| formula | space group | system | functional | result | experiment |
|---|---|---|---|---|---|
| ClF8P | Pcca, No. 54 | (111) surface | r2SCAN+rVV10 | surface energy γ 0.18 J m-2 | - |
| Zr4O5N | P-42m, No. 111 | - | G₀W₀@r2SCAN | G0W0/r2SCAN relative band narrowing at E_F -3 %; occupied bandwidth from G₀W₀ on top of r²SCAN 8.80 eV; quasiparticle renormalization factor Z at E_F from G₀W₀ on top of r²SCAN 0.66 | - |
| stolzite (PWO) | - | - | hybrid DFT (HSE06) | computed energy band gap 4.42 eV | optical gap 4.3 eV (exciton peak from polarized reflectivity) |
| Al2PS | P4/mmm, No. 123 | - | DFT (r2SCAN) | total magnetic moment per atom 0.00 μ_B/atom | - |
| KFePtO4 | P21/m | temperature: 300 | Boltzmann equation in PET-OMat, on a structure that the potential relaxed and DFT didn't | mean lattice thermal conductivity κ_L at 300 K (BTE, machine learning potential) 5.66 W/mK; κ_ph at 300 K along the most thermally conductive direction, from the BTE using a machine learning potential (MLP) 10.50 W/mK; lattice contribution to the thermal conductivity at 300 K, minimized over direction (Boltzmann equation, ML interatomic potential) 1.64 W/mK; κ_L anisotropy (max/min) at 300 K from the phonon BTE with an ML potential 6.41; average lattice thermal conductivity without isotope scattering at 300 K from the Boltzmann transport equation with a machine-learned interatomic potential 5.70 W/mK; average phonon linewidth as a percentage of frequency at 300 K from a BTE calculation with a machine learning potential (MLP) 1.77 % | - |
| Y8P3S4 | C2/m, No. 12 | - | DFT (r2SCAN) | computed energy band gap 0.00 eV | - |
| cobalt monosulfide | F-43m, No. 216 | temperature: 300 | Boltzmann equation in the hybrid HSE06 | mode-averaged relative phonon linewidth ⟨Γ/ω⟩ (HSE06 + BTE, 300 K) 0.90 %; HSE06 BTE fraction of phonon thermal conductivity arising from intermode tunneling at 300 K 1.00 % | - |
| Li-Mn-Cu-Al compound LiMnCuAl | F-43m, No. 216 | - | DFT (r2SCAN) | enthalpy of formation -0.20 eV per atom | - |
| Hg2K2Sb2Te5Se | Pmn21, No. 31 | temperature: 300 | Boltzmann equation in r2SCAN | mean phonon thermal conductivity at 300 K calculated with the r2SCAN functional 0.26 W/mK; lattice thermal conductivity along the least conductive direction at 300 K (BTE, r2SCAN) 0.20 W/mK; anisotropy factor κ_lat(max)/κ_lat(min) at T = 300 K from the BTE with the r2SCAN meta-GGA 1.48; mean ratio of phonon line width to phonon frequency at 300 K (DFT-BTE, r2SCAN) 6.78 %; off-diagonal fraction κ_OD/κ_L at 300 K (BTE, r2SCAN) 31.39 % | - |
| Na2BaCe2As4 | R-3m | temperature: 300 | Boltzmann equation in PET-OMat, on a structure that the potential relaxed and DFT didn't | mean lattice thermal conductivity κ_L at 300 K (BTE, machine learning potential) 3.13 W/mK; κ_ph at 300 K along the most thermally conductive direction, from the BTE using a machine learning potential (MLP) 3.99 W/mK; lattice contribution to the thermal conductivity at 300 K, minimized over direction (Boltzmann equation, ML interatomic potential) 1.42 W/mK; κ_L anisotropy (max/min) at 300 K from the phonon BTE with an ML potential 2.81; average lattice thermal conductivity without isotope scattering at 300 K from the Boltzmann transport equation with a machine-learned interatomic potential 3.14 W/mK; average phonon linewidth as a percentage of frequency at 300 K from a BTE calculation with a machine learning potential (MLP) 1.11 % | - |
| NaSr2MgRe2O9 | P4/mmm | (001) surface | DFT (r2SCAN) | surface energy γ 1.17 J m-2 | - |
| lithium magnesium bismuth selenide (Li3MgBiSe) | R3m, No. 160 | - | hybrid DFT (HSE06) | computed energy band gap 1.45 eV | - |
| Heusler SnZrRu2 | - | - | r2SCAN+rVV10 | computed energy band gap 0.00 eV | - |
| Ca2AgNi2V2O12As | Ibca, No. 73 | - | r2SCAN+U | enthalpy of formation -2.17 eV per atom | - |
| silver cadmium vanadium oxide (AgCdVO4) | Pnma, No. 62 | - | DFT (r2SCAN) | bulk elastic modulus 105 GPa | - |
| Ti-W-Re compound TiWRe2 | R-3m, No. 166 | gap: HSE06, wavelength: 413, period: 100, width: 30, height: 150 | r2SCAN, with independent particles | film refractive index at 413 nm 3.97; optical constant k of the film at 413 nm 2.96 | - |
| aluminum tungsten nitride (Al2WN3) | P3m1, No. 156 | - | DFT (r2SCAN) | cell volume per atom 10.5 Å³ per atom | - |
| TaZr3O3NS4 | C2/m, No. 12 | - | hybrid DFT (HSE06) | computed energy band gap 1.58 eV | - |
| Cs2Zn3SnTe6 | C2/c | - | r2SCAN+rVV10 | modulus of rigidity 9 GPa; E-modulus 25 GPa | - |
| NiB4O7 | Ama2, No. 40 | - | Boltzmann equation in r2SCAN+U | κ_C/(κ_P + κ_C) at T = 300 K (r2SCAN+U phonon BTE) 2.52 %; mean relative phonon linewidth at 300 K (BTE, r2SCAN+U) 0.72 % | - |
| Er2O6S | C2/c, No. 15 | (310) surface | DFT (r2SCAN) | surface energy γ 0.75 J m-2 | - |
| silver beryllium aluminum oxide (AgBe3AlO5) | P-3m1, No. 164 | temperature: 300 | Boltzmann equation in r2SCAN | direction-averaged lattice contribution to the thermal conductivity at 300 K from Boltzmann transport theory at the r2SCAN level 62.87 W/mK; lattice thermal conductivity along the least conductive direction at 300 K (r2SCAN) 15.46 W/mK; r2SCAN anisotropy ratio (max/min) of the lattice thermal conductivity κ_L at 300 K 5.6; mean relative phonon linewidth at 300 K (r2SCAN) 0.5 %; off-diagonal fraction κ_OD/κ_L at 300 K (BTE, r2SCAN) 0.72 % | - |
| tantalum diselenide | C2/m, No. 12 | - | optB86b-vdW | total magnetic moment per atom 0.00 μ_B/atom | - |
| Ag3B5O9 | P212121, No. 19 | - | hybrid DFT (HSE06) | enthalpy of formation -1.89 eV per atom | - |